We ran r2SCAN on tetragonal BeB2S4 (space group P42/m) and found that its density is 1.57 g/cm³, its energy above the convex hull of competing phases is 137 meV atom⁻¹ and its cohesive energy is 4.56 eV/atom.
We ran r2SCAN on rhombohedral Cs2Ag3ZrF12 (space group R-3m) and found that its density is 4.34 g/cm³, its energy above the convex hull of competing phases is 36 meV atom⁻¹ and its cohesive energy is 3.93 eV/atom.
When monoclinic WRe2O6 (space group P21/c) is calculated with the learned potential PET-MAD, at its own relaxed structure and not DFT's, the MLIP-relaxed volume is 10.62 Å³ per atom, the ML-potential formation energy at its own relaxed geometry is -1.735 eV/atom and the energy above hull after MLIP-only relaxation is 110 meV atom⁻¹.
We ran PBE on trigonal K2Sc4O7 (space group P-31m) and found that its ΔE_f is -3.02 eV/atom.
When orthorhombic La2SnS5 (space group Pbam) is calculated with HSE06, the calculated E_g is 0.59 eV.
When trigonal Ti3PO2 (space group P-3m1) is calculated with r2SCAN, the average volume per atom is 11.7 Å³ per atom.
We ran r2SCAN on rhombohedral ZnNi2TeO6 (space group R3) and found that its G-modulus is 72 GPa and its modulus of elasticity in tension is 190 GPa.
We ran r2SCAN+rVV10 on K2NiF4-type Rb2MgF4 (space group I4/mmm) and found that its bulk modulus B is 52 GPa.
When CuCr2S4 (space group Pnnm) is calculated with PBE, the maximum local moment m_max is 1.46 μB, the μ_0M_s is 0.00 T, the magnitude of the spin polarisation P at the Fermi energy is 0.0 % and the ferromagnetic stabilization energy relative to the lowest competing magnetic order is -69 meV per magnetic atom. In the lab, CuCr2S4 (spinel, Fd-3m) shows a saturation moment per atom of 0.71 μB.
We ran r2SCAN on monoclinic BaCdSn (space group C2/m) and found that its density is 6.37 g/cm³, its energy above the convex hull of competing phases is 37 meV atom⁻¹, its cohesive energy is 2.75 eV/atom and its total density of states (TDOS) at E_F is 0.13 per eV per atom.
When trigonal Ba8Hf3Nb4O24 (space group P-3m1) is calculated with DD-r2SCANH with spin-orbit coupling, the calculated E_g is 5.48 eV.
When orthorhombic KNi2P2 (space group Cmcm) is calculated with r2SCAN+rVV10, the average volume per atom is 18.5 Å³ per atom.
When Cs2NaGaBi2 (space group Ibam) is calculated with PBE, the net spin moment is 0.00 μB/atom.
We ran r2SCAN on Hf(AsO4)Cl (space group P4/nmm) and found that its average volume per atom is 16.7 Å³ per atom.
We ran PBE on orthorhombic CaPtGe (space group Pnma) and found that its density is 8.49 g/cm³, its cohesive energy is 4.63 eV/atom and its total density of states (TDOS) at E_F is 0.45 per eV per atom.
We ran r2SCAN+rVV10 on monoclinic Ag2S3O10 (space group C2) and found that its average volume per atom is 13.4 Å³ per atom.
We ran r2SCAN on hexagonal Ca2LaCu6 (space group P6/mmm) and found that its average volume per atom is 19.9 Å³ per atom.
We ran r2SCAN on orthorhombic Hf3Os2RhP3 (space group Amm2) and found that its net spin moment is 0.00 μB/atom.
When cubic CaMgSn (space group F-43m) is calculated with r2SCANh, the calculated direct band gap is 1.98 eV and the density is 3.35 g/cm³.
We ran r2SCAN+rVV10 on Mn3ScO5H (space group C2/m) and found that its average volume per atom is 11.6 Å³ per atom.
When fergusonite YNbO4 (space group C2/c) is calculated with r2SCAN, the G-modulus is 63.2 GPa and the modulus of elasticity in tension is 166 GPa.
We ran r2SCAN+rVV10 on IrTeBr (space group P3m1) and found that its density is 8.70 g/cm³, its energy above the convex hull of competing phases is 35 meV atom⁻¹ and its cohesive energy is 4.17 eV/atom.
We ran r2SCAN+U+rVV10 on MnTiBr5 (space group P2/c) and found that its average volume per atom is 28.0 Å³ per atom.
When trigonal K2Ra2V3F12 (space group P3m1) is calculated with r2SCAN+rVV10, the density is 5.40 g/cm³, the energy above the convex hull of competing phases is 29 meV atom⁻¹ and the cohesive energy is 5.02 eV/atom.
We ran r2SCAN on tetragonal ScSbTe (space group P4/nmm) (spin-restricted) and found that its bulk modulus B is 68 GPa.
When orthorhombic Mn2FeAs (space group Cmcm) is calculated with r2SCAN, the density is 7.04 g/cm³, the cohesive energy is 3.74 eV/atom and the total density of states (TDOS) at E_F is 0.215 per eV per atom.
We ran PBE on tetragonal Ti6BiSb (space group P-4m2) and found that its ΔE_f is -0.25 eV/atom.
When tetragonal Li2NiTiO4 (space group I-4m2) is calculated with r2SCAN+U, the ΔE_f is -2.42 eV/atom.
When tetragonal Rb3MgH5 (space group I4/mcm) is calculated with r2SCAN, the average volume per atom is 21.3 Å³ per atom. When Rb3MgH5 (P4/ncc) is measured, the volume is 22.23 Å³/atom (diffraction).
We ran r2SCAN on triclinic Na3NiO3 (space group P-1) and found that its average volume per atom is 13.4 Å³ per atom.
When EuB2O3F2 (space group P-3) is calculated with r2SCAN (remark: the magnetic order is undecided), the maximum local moment m_max is 6.76 μB, the μ_0M_s is 0.93 T and the ferromagnetic stabilization energy relative to the lowest competing magnetic order is 0.0 meV per magnetic atom.
We ran r2SCAN on hexagonal BaNi3As2 (space group P6/mmm) and found that its net spin moment is 0.00 μB/atom.